Ca$_{2}$La$_{2}$Re$_{2}$O$_{9}$ (P321)
functional: DFT-HSE06
calculated least direct gap: 2.53 eV
density: 6.96 g/cm³
energy above competing phases: 118 meV/atom

Rb2Ba3Mo3Re2O20 (I41/a)
functional: DFT-r2SCAN
calculated band gap: 3.67 eV

Ag$_{2}$HgGeTe$_{4}$ (I-4)
functional: r²SCAN+rVV10
density: 6.55 g/cm³
energy above competing phases: 7 meV/atom
cohesive energy: 2.73 eV/atom

Li12Mg3Zr6N14 (P-3)
functional: DFT-r2SCAN
formation energy: -1.23 eV/atom

Cu$_{2}$WMoO$_{8}$ (C2/m)
functional: DFT-r2SCAN
remark: the magnetic order is undecided
largest atomic moment: 0.72 μB
magnetisation: 0.15 T
lead of parallel spins over the best other order: 0.0 meV per magnetic atom

Sr$_{2}$ZnHfO$_{5}$ (100) surface (Ima2)
functional: DFT-r2SCAN
ionization energy: 5.33 eV

Lu2BiO2 (P-3m1)
functional: r²SCAN+rVV10
density: 10.87 g/cm³
energy above competing phases: 93 meV/atom

Sr$_{2}$ScAsO$_{6}$ (Fm-3m)
functional: DFT-r2SCAN
calculated band gap: 4.00 eV

LiY$_{7}$Si$_{8}$ (Pmmn)
functional: DFT-r2SCAN
mean surface energy of the equilibrium shape: 0.69 J/m²
share of the equilibrium shape on its main form of face: 58 %
flatness of the equilibrium shape: 2.63
elongation of the equilibrium shape: 1.26
sphericity of the equilibrium shape: 0.73
formation energy of a 5 nm particle: -0.650 eV per atom

Ba$_{2}$PdSn (Pmmn)
functional: DFT-r2SCAN
net magnetic moment: 0.00 μB/atom

CsZnCoTe$_{3}$ (C222$_{1}$)
functional: r²SCAN+rVV10
formation energy: -0.47 eV/atom

kyanite (Al$_{2}$SiO$_{5}$)
functional: DFT-r2SCAN
formation energy: -3.21 eV/atom
measured: formation enthalpy -2594 kJ/mol (298 K, NIST-JANAF thermochemical tables)

Mg$_{2}$Ni$_{3}$Pt (R-3m)
functional: DFT-r2SCAN
volume: 13.8 Å³/atom

Ba$_{2}$Ag$_{4}$Se$_{5}$ (C2/m)
functional: r²SCAN+rVV10
volume: 25.4 Å³/atom

cupric tungstate (Cmmm)
functional: r²SCAN+U
bulk modulus: 111 GPa
measured: CuWO4 (P-1): bulk modulus 139 GPa

RbTiTe$_{2}$ (R-3m)
functional: r²SCAN+rVV10
volume: 31.2 Å³/atom

MgBeGa (Pnma)
functional: DFT-r2SCAN
calculated band gap: 0.00 eV

Cs$_{2}$Pt$_{4}$Ge$_{3}$Si (Pnma)
functional: DFT-r2SCAN
volume: 26.0 Å³/atom

LiY3Sc4Si3Te (P4/nmm)
functional: DFT-r2SCAN
shear modulus: 43 GPa
Young's modulus: 104 GPa

Cu$_{27}$Se$_{16}$ (Pm)
functional: DFT-r2SCAN
density: 6.61 g/cm³
energy above competing phases: 33 meV/atom
cohesive energy: 3.53 eV/atom
states at Fermi level: 0.39 per eV per atom

Sc$_{7}$Zr$_{2}$N$_{6}$ (P-31m)
functional: r²SCAN+rVV10
volume: 14.2 Å³/atom

Rb$_{32}$HfTi$_{7}$O$_{32}$ (P1)
functional: r²SCANh
net magnetic moment: 0.00 μB/atom

AgMgPS$_{4}$ (Pna2$_{1}$)
functional: DFT-r2SCAN
formation energy: -0.66 eV/atom

HgBeO$_{2}$ (I-4m2)
functional: r²SCAN+rVV10
net magnetic moment: 0.00 μB/atom